First-principles data

HfZrTi2Si4 in Pmmm, orthorhombic / DFT (PBEsol) / volume: 15.8 Å³ per atom
CdMg2O3 in P3m1, trigonal / DFT (PBEsol) / volume: 13.3 Å³ per atom
BaCoSO in Cmcm, orthorhombic, [010] axis strained uniaxially by +1.5% / DFT (PBEsol) / volume: 18.4 Å³ per atom
W in P63/mmc / DFT (PBEsol) / volume: 16.1 Å³ per atom; vs measured: W (Im-3m): volume 15.85 Å³/atom (298 K, diffraction)
gamma-Ge3N4 in Fd-3m / PET-OMat-S (machine-learned potential) / volume: 10.2 Å³ per atom
Hg4ZnSe5 in R3m, rhombohedral, [0001] axis strained uniaxially by +1% / Stillinger-Weber (force field) / volume: 27.0 Å³ per atom
Si7C3 in R3m, -1.5% biaxial strain in the (0001) plane / MEAM (force field) / volume: 13.7 Å³ per atom
ScAl5N6 in R3, rhombohedral, (11-20)-plane biaxial strain: +3% / PET-OMAD-S (machine-learned potential) / volume: 11.4 Å³ per atom
LaBi2 in Cmce, -2% biaxial strain in the (010) plane / DFT (PBEsol) / volume: 30.9 Å³ per atom
Li13Sn5 in P-3m1, trigonal, under 9 GPa / r2SCAN+D3(BJ)-ATM / volume: 14.5 Å³ per atom; vs measured: Li13Sn5 (P-3m1) at ambient pressure: volume 18.20 Å³/atom (diffraction)
Ni4AuCuSn2 in Amm2, orthorhombic / SevenNet-l3i5 (machine-learned potential) / volume: 14.2 Å³ per atom
CuInSe2 in P63/mmc / r2SCAN+D4 / volume: 26.0 Å³ per atom; vs measured: CuInSe2 (I-42d): volume 24.29 Å³/atom (diffraction)